DFT results

DFT (PBEsol) predicts that RuSiV [F-43m, #216] has an elastic constant C$_{44}$ of 46.78 GPa, a VRH Poisson's ratio of 0.409, a polycrystalline P-wave velocity of 6.162 km/s, a transverse elastic wave velocity in the polycrystal of 2.418 km/s and a Debye temperature from elastic wave velocities of 330.1 K.
PET-OMAD-S (machine-learned potential) predicts that defect chalcopyrite ZnGa2Se4 [I-4] has an elastic constant C$_{44}$ of 37.34 GPa, a Γ-point frequency of the computational cell's topmost phonon branch of 253.3 cm-1, a VRH Poisson's ratio of 0.230, a polycrystalline P-wave velocity of 3.820 km/s, a transverse elastic wave velocity in the polycrystal of 2.263 km/s and a Debye temperature from elastic wave velocities of 260.5 K.
PET-MAD-S 1.6 (machine-learned potential) predicts that Cu$_2$Sc [I4/mmm, #139] has an elastic constant C$_{44}$ of 50.39 GPa and a VRH Poisson's ratio of 0.316.
DFT (r2SCAN) predicts that NaTl-type LiZn [Fd-3m, #227] has an elastic constant C$_{44}$ of 51.15 GPa, a direction-averaged Drude plasma frequency of 8.070 eV, an orientation-averaged ρλ product of 8.500 10⁻¹⁶ Ω m², a VRH Poisson's ratio of 0.236, a polycrystalline P-wave velocity of 4.545 km/s and a transverse elastic wave velocity in the polycrystal of 2.672 km/s.
PET-OMAD-S (machine-learned potential) predicts that Al$_2$Ta [P6/mmm, #191] has an elastic constant C$_{44}$ of 70.22 GPa, a VRH Poisson's ratio of 0.319, a polycrystalline P-wave velocity of 5.117 km/s, a transverse elastic wave velocity in the polycrystal of 2.636 km/s and a Debye temperature from elastic wave velocities of 349.1 K.
PET-OMAD-S (machine-learned potential) predicts that alpha-AgGaO$_2$ [R-3m, #166] has an elastic constant C$_{44}$ of 14.50 GPa and a VRH Poisson's ratio of 0.358.
DFT (PBEsol) predicts that antifluorite Li$_2$Se has an elastic constant C$_{44}$ of 28.50 GPa, a VRH Poisson's ratio of 0.196, a polycrystalline P-wave velocity of 4.930 km/s, a transverse elastic wave velocity in the polycrystal of 3.032 km/s and a Debye temperature from elastic wave velocities of 383.5 K.
PET-OMAD-S (machine-learned potential) gives C16 FeZr$_2$ an elastic constant C$_{44}$ of 16.19 GPa, a VRH Poisson's ratio of 0.400, a polycrystalline P-wave velocity of 4.521 km/s, a transverse elastic wave velocity in the polycrystal of 1.843 km/s and a Debye temperature from elastic wave velocities of 237.3 K. When FeZr2 (I4/mcm) is measured, the Debye temperature is 261 K (polycrystal, calorimetric, relaxation calorimetry).
DFT (PBEsol) gives anatase-type O$_2$Zr an elastic constant C$_{44}$ of 17.76 GPa, a Γ-point frequency of the computational cell's topmost phonon branch of 779.9 cm-1, a VRH Poisson's ratio of 0.403, a polycrystalline P-wave velocity of 6.991 km/s, a transverse elastic wave velocity in the polycrystal of 2.815 km/s and a Debye temperature from elastic wave velocities of 391.8 K. As measured, O2Zr (phase not stated) has a Poisson's ratio of 0.31 (ceramic, sintered), a longitudinal speed of sound of 7020 m/s, or 7.02 km/s (ceramic, sample density 5.70 g/cm3) and a transverse speed of sound of 3660 m/s, or 3.66 km/s (ceramic, sample density 5.70 g/cm3).
SevenNet-l3i5 (machine-learned potential) predicts that GeTiW [I4mm, #107] has an elastic constant C$_{44}$ of 81.26 GPa, a VRH Poisson's ratio of 0.342, a polycrystalline P-wave velocity of 5.226 km/s, a transverse elastic wave velocity in the polycrystal of 2.559 km/s and a Debye temperature from elastic wave velocities of 342.1 K.
DFT (LDA) predicts that rock-salt SY [Fm-3m, #225] (1.5 GPa) has an elastic constant C$_{44}$ of 26.63 GPa, a VRH Poisson's ratio of 0.299, a polycrystalline P-wave velocity of 6.100 km/s, a transverse elastic wave velocity in the polycrystal of 3.266 km/s and a Debye temperature from elastic wave velocities of 402.7 K. As measured, SY (Fm-3m) has a transverse speed of sound of 3.18 km/s (from the elastic constants, on a single crystal). As measured, SY (Fm-3m) at ambient pressure has a C44 of 30 GPa, a Poisson's ratio of 0.284 (single crystal, isotropic average of ultrasonic single-crystal elastic constants), a longitudinal speed of sound of 5.794 km/s (single crystal, isotropic average of ultrasonic single-crystal elastic constants) and a Debye temperature of 370 K (from elastic constants, calculated from measured sound velocities, sound velocity).
PET-OMAD-S (machine-learned potential) gives AlCTiW [P-6m2, #187] an elastic constant C$_{44}$ of 127.6 GPa, a VRH Poisson's ratio of 0.231, a polycrystalline P-wave velocity of 6.094 km/s, a transverse elastic wave velocity in the polycrystal of 3.603 km/s and a Debye temperature from elastic wave velocities of 503.1 K.
PET-OMat-S (machine-learned potential) predicts that calcite-type BGaO$_3$ has an elastic constant C$_{44}$ of 66.62 GPa, a VRH Poisson's ratio of 0.270, a polycrystalline P-wave velocity of 7.995 km/s, a transverse elastic wave velocity in the polycrystal of 4.487 km/s and a Debye temperature from elastic wave velocities of 716.5 K.
PET-MAD-S 1.6 (machine-learned potential) gives HfN$_4$Nb$_2$W [P-6m2, #187] an elastic constant C$_{44}$ of 153.5 GPa, a VRH Poisson's ratio of 0.247, a polycrystalline P-wave velocity of 6.407 km/s, a transverse elastic wave velocity in the polycrystal of 3.716 km/s and a Debye temperature from elastic wave velocities of 556.9 K.
EAM (force field) gives Mo$_2$TaTi [P4mm, #99] an elastic constant C$_{44}$ of 100.2 GPa, a VRH Poisson's ratio of 0.313, a polycrystalline P-wave velocity of 5.437 km/s, a transverse elastic wave velocity in the polycrystal of 2.839 km/s and a Debye temperature from elastic wave velocities of 371.2 K.
PET-OMAD-S (machine-learned potential) predicts that Pb$_2$S$_3$Sn [P-3m1, #164] has an elastic constant C$_{44}$ of 46.39 GPa, a VRH Poisson's ratio of 0.293, a polycrystalline P-wave velocity of 3.527 km/s, a transverse elastic wave velocity in the polycrystal of 1.908 km/s and a Debye temperature from elastic wave velocities of 216.8 K.
DFT (r2SCAN) predicts that Au [Fm-3m] has an elastic constant C$_{44}$ of 26.14 GPa, a direction-averaged Drude plasma frequency of 9.129 eV, an orientation-averaged ρλ product of 8.536 10⁻¹⁶ Ω m², a VRH Poisson's ratio of 0.443, a polycrystalline P-wave velocity of 3.097 km/s and a transverse elastic wave velocity in the polycrystal of 0.992 km/s. When it is measured, the C44 is 42 GPa (cubic, single crystal, 296.5 K), the plasma energy is 9.1 eV (Drude model parameter), the Poisson's ratio is 0.412 (treated as isotropic solid), the longitudinal speed of sound is 3.251 km/s and the transverse speed of sound is 1.2 km/s (polycrystal, 295 K).
PET-MAD-S 1.6 (machine-learned potential) predicts that CN$_2$Nb$_2$W [P3m1, #156] has an elastic constant C$_{44}$ of 203.3 GPa, a VRH Poisson's ratio of 0.210, a polycrystalline P-wave velocity of 7.219 km/s, a transverse elastic wave velocity in the polycrystal of 4.372 km/s and a Debye temperature from elastic wave velocities of 650.4 K.
PET-OMAD-S (machine-learned potential) predicts that hexagonal diamond Sn [P63/mmc] has an elastic constant C$_{44}$ of 15.16 GPa, a VRH Poisson's ratio of 0.320, a Vickers hardness (empirical model) of 2.517 GPa, a polycrystalline P-wave velocity of 3.330 km/s, a transverse elastic wave velocity in the polycrystal of 1.715 km/s and a Debye temperature from elastic wave velocities of 175.2 K. When Sn (I41/amd) is measured, the Vickers hardness is 5 kgf/mm², or 0.049 GPa (typical value), the longitudinal speed of sound is 3.32 km/s (293 K, isotropic solid) and the transverse speed of sound is 1.7 km/s (approximate). When Sn (beta (white tin), I41/amd) is measured, the Poisson's ratio is 0.33. When Sn (metallic, I41/amd) is measured, the Debye temperature is 200 K.
DFT (PBEsol) gives zinc-blende CdTe [F-43m, #216] (3 GPa) an elastic constant C$_{44}$ of 18.35 GPa, a VRH Poisson's ratio of 0.394, a polycrystalline P-wave velocity of 3.416 km/s, a transverse elastic wave velocity in the polycrystal of 1.428 km/s and a Debye temperature from elastic wave velocities of 151.3 K. Experimentally, CdTe (zinc blende, F-43m) at ambient pressure has a Debye temperature of 163 K (from elastic constants). Experimentally, CdTe (zincblende, F-43m) at ambient pressure has a C44 of 19.6 GPa (77 K), a Poisson's ratio of 0.41, a longitudinal speed of sound of 3.4 km/s (300 K) and a transverse speed of sound of 1.7 km/s (300 K).
DFT (PBEsol) gives AlB$_3$N$_4$ [P-43m, #215] an elastic constant C$_{44}$ of 295.9 GPa, a VRH Poisson's ratio of 0.193, a Vickers hardness (empirical model) of 36.84 GPa, a polycrystalline P-wave velocity of 13.65 km/s, a transverse elastic wave velocity in the polycrystal of 8.419 km/s and a Debye temperature from elastic wave velocities of 1448 K.
PET-OMAD-S (machine-learned potential) predicts that InNaO$_2$ [R-3m, #166] has an elastic constant C$_{44}$ of 42.06 GPa, a VRH Poisson's ratio of 0.247, a polycrystalline P-wave velocity of 5.473 km/s, a transverse elastic wave velocity in the polycrystal of 3.172 km/s and a Debye temperature from elastic wave velocities of 451.9 K.
PET-OMat-S (machine-learned potential) gives Re$_2$Ta [P-3m1, #164] an elastic constant C$_{44}$ of 123.0 GPa, a VRH Poisson's ratio of 0.315, a polycrystalline P-wave velocity of 4.823 km/s, a transverse elastic wave velocity in the polycrystal of 2.508 km/s and a Debye temperature from elastic wave velocities of 331.6 K.
PET-MAD-S 1.6 (machine-learned potential) predicts that TiHfCN [P3m1] has an elastic constant C$_{44}$ of 100.3 GPa, a VRH Poisson's ratio of 0.250, a polycrystalline P-wave velocity of 6.646 km/s, a transverse elastic wave velocity in the polycrystal of 3.838 km/s and a Debye temperature from elastic wave velocities of 571.0 K. Experiment gives TiHfCN (alloy, Fm-3m) a Poisson's ratio of 0.21 (sound velocity).